Computed values

Formula, Space group, System, Method, Volume [Å³/atom], measured
InGa2Al3P6, Cm, -, PET-MAD-S 1.6 (machine-learned potential), 21, -
hexagonal HfMoN2, "P-6m2, hexagonal", -, RPBE, 11, -
B2 PdLi, -, -1% biaxial strain parallel to (001), r²SCAN, 13, unstrained PdLi (Pm-3m): volume = 13.19 Å³/atom (diffraction)
tetragonal ordered InCl0.75Br0.25, "P4/mmm, tetragonal", -, PBEsol, 27, -
anti-litharge CuI, -, uniaxial [110] strain of +2%, r2SCAN+rVV10, 26, unstrained CuI (F-43m): volume = 27.74 Å³/atom (diffraction)
tetragonal CaMgZr2P4, "P4/mmm, tetragonal", -, MACE-MPA-0 (machine-learned potential), 20, -
trigonal Hf2W2AlC3, "P-3m1, trigonal", -1.5% biaxial strain parallel to (0001), SevenNet-l3i5 (machine-learned potential), 13, -
CoPd3, Pm-3m, -, PBEsol, 14, -
cubic Ta2MoOs, "Fm-3m, cubic", +1.5% biaxial strain parallel to (001), PBEsol, 16, -
monoclinic Ta2O4Se, "C2/m, monoclinic", at a pressure of 6 GPa, PET-OMat-S (machine-learned potential), 20, -
hexagonal Ta2CO, "P-6m2, hexagonal", -, PBE, 11, -
orthorhombic RbAuSe, "Cmcm, orthorhombic", -, PBEsol, 32, volume = 31.76 Å³/atom (diffraction)
NbP, I41md, -, PET-OMat-S (machine-learned potential), 16, -
InGaN2, Cm, -4.5% uniaxial strain along [001], GFN1-xTB (tight binding), 15, -
rhombohedral Co3NiSi8, "R-3m, rhombohedral", uniaxial [11-20] strain of +1%, GFN1-xTB (tight binding), 14, -
orthorhombic ordered Ge0.5Si0.5O2, "C2221, orthorhombic", -, MACE-MPA-0+D3(BJ) (machine-learned potential), 14, -
orthorhombic Co6OF11, "Amm2, orthorhombic", -, PBE+U, 12, -
orthorhombic HfZrTiN3, "Imm2, orthorhombic", -, PET-OMAD-S (machine-learned potential), 11, -
tetragonal LaB2C2, "P4/mbm, tetragonal", uniaxial [110] strain of +0.5%, PET-OMAD-S (machine-learned potential), 11, unstrained LaB2C2 (P4/mbm): volume = 11.55 Å³/atom (diffraction)
Pd, I4/mmm, -, AM05, 15, Pd (Fm-3m): volume = 14.75 Å³/atom (diffraction)
hexagonal CaAuAs, "P63/mmc, hexagonal", -, PBEsol, 22, -
WS2, P-3m1, -, LDA, 17, WS2 (R3m): volume = 17.74 Å³/atom (diffraction)
hexagonal MoP, -, at a pressure of 10 GPa, PBE, 14, MoP (P-6m2) at ambient pressure: volume = 14.35 Å³/atom (diffraction)
tetragonal YB4, "P4/mbm, tetragonal", -, PBEsol, 10, volume = 10.16 Å³/atom (diffraction)